{"formula": "AlPO4", "sg": "P21", "case": "+2.4% biaxial strain in the (001) plane", "xc": "HISS", "volume per atom [Å3/atom]": 16.8, "measured": "unstrained AlPO4 (P3121): volume 12.86 Å³/atom (diffraction)"}
{"formula": "RbKNaTiOF5", "sg": "Imm2", "xc": "AM05", "volume per atom [Å3/atom]": 15.4}
{"formula": "MoTiN2", "sg": "P-6, no. 174", "xc": "DFT (r2SCAN)", "volume per atom [Å3/atom]": 10.4}
{"formula": "Pt3W", "sg": "Pm-3m, no. 221", "xc": "OFR2", "volume per atom [Å3/atom]": 15.2}
{"formula": "Ga3RuLi2", "sg": "R-3m, no. 166", "xc": "r2SCAN+SOC", "volume per atom [Å3/atom]": 16.1}
{"formula": "HgCd4Se4Te", "sg": "Imm2", "xc": "DFT (LDA)", "volume per atom [Å3/atom]": 28.8}
{"formula": "Ag2RhMg3", "sg": "P4/mmm, no. 123", "xc": "DFT-PBEsol", "volume per atom [Å3/atom]": 16.7}
{"formula": "CdGeBi2", "sg": "I-42d, no. 122", "xc": "hybrid DFT (HSE06)", "volume per atom [Å3/atom]": 34.8}
{"formula": "LaCu2Sn3", "sg": "P6/mmm", "xc": "DFT-PBEsol", "volume per atom [Å3/atom]": 22.0}
{"formula": "GaMoHf", "sg": "Imma, no. 74", "xc": "PET-MAD-S 1.6 (machine-learned potential)", "volume per atom [Å3/atom]": 17.3}
{"formula": "V3Mo3Ge2", "sg": "R32", "xc": "MACE-MPA-0 (machine-learned potential)", "volume per atom [Å3/atom]": 14.4}
{"formula": "HgZn3Se2Te2", "sg": "R3m", "xc": "DFT-PBEsol", "volume per atom [Å3/atom]": 26.6}
{"formula": "LaPdZn2Si", "sg": "I4mm", "xc": "hybrid DFT (HSE06)", "volume per atom [Å3/atom]": 19.2}
{"formula": "PtRhAl2", "sg": "I-4m2", "xc": "r2SCAN+rVV10", "volume per atom [Å3/atom]": 14.0}
{"formula": "LuLaS2", "sg": "P4/mmm, no. 123", "xc": "SOGGA11", "volume per atom [Å3/atom]": 22.0}
{"formula": "dicobalt boride", "sg": "I4/mcm, no. 140", "case": "at p = 8 GPa", "xc": "DFT-PBEsol", "volume per atom [Å3/atom]": 8.2, "measured": "Co2B (I4/mcm) at ambient pressure: volume 8.85 Å³/atom (diffraction)"}